Crystal & Space group & Case & Theory & Remark & Highest Γ-point phonon frequency [cm-1] & experimental value \\
\hline
Zr$_{2}$N$_{2}$O & I4/mmm, #139 & - & r2SCAN meta-GGA & without LO-TO splitting & 760 & - \\
HgZn$_{3}$Se$_{2}$Te$_{2}$ & R3m, #160 & +2% strain along the [1-100] axis, no transverse cell relaxation & MACE-MPA-0 (machine-learned potential) & without LO-TO splitting & 200 & - \\
EuGe2-type barium disilicide & - & - & SevenNet-0 (machine-learned potential) & doubtful: it relaxed to a cell whose proportions differ from the given one's by over 8%; without LO-TO splitting & 256 & BaSi2 (orthorhombic, Pnma): highest zone-centre phonon 486 cm⁻¹ (film, Raman microscopy) \\
Mg2SiO4 & Fd-3m & +3% uniaxial strain along [111] & DFT (PBEsol) & without LO-TO splitting & 800 & unstrained Mg2SiO4 (spinel, Fd-3m): highest zone-centre phonon 837 cm⁻¹ (powder, micro-Raman) \\
Ba2AlNbO6 & Fm-3m & at 3 GPa & r2SCAN meta-GGA & without LO-TO splitting & 779 & - \\
Ca4N2HBr & R-3m & - & DFT (PBEsol) & without LO-TO splitting & 795 & - \\
hexagonal zirconium monoxide & - & - & HSE03 & without LO-TO splitting & 534 & - \\
Ce$_{3}$CrN & Pm-3m, #221 & - & MACE-MPA-0 (machine-learned potential) & without LO-TO splitting & 357 & - \\
Cd3Zn3S5Se & P3m1 & - & r2SCAN meta-GGA & without LO-TO splitting & 337 & - \\
Nb2W3Al & R-3m & - & PET-OMat-S (machine-learned potential) & without LO-TO splitting & 482 & - \\
lead telluride (PbTe) & P6$_{3}$/mmc, #194 & -1.6% uniaxial strain parallel to [11-20] & GAM & without LO-TO splitting & 96 & unstrained PbTe (Fm-3m): highest zone-centre phonon 31.7 cm⁻¹ (a transverse optical mode, at 300 K) \\
Mg$_{2}$BeHgS$_{4}$ & R3m, #160 & - & PET-OMat-S (machine-learned potential) & without LO-TO splitting & 610 & - \\
Sr$_{4}$S$_{2}$BrCl$_{3}$ & Cm, #8 & - & DFT (PBEsol) & without LO-TO splitting & 230 & - \\
AlIn$_{3}$N$_{2}$PAs & P1, #1 & -2% uniaxial strain parallel to [001] & DFT (PBEsol) & without LO-TO splitting & 658 & - \\
BClBrI & P2$_{1}$/m, #11 & - & rVV10 & without LO-TO splitting & 836 & - \\
zinc-blende MgSe & F-43m & +3% biaxial strain in the (001) plane & DFT-LDA & without LO-TO splitting & 278 & - \\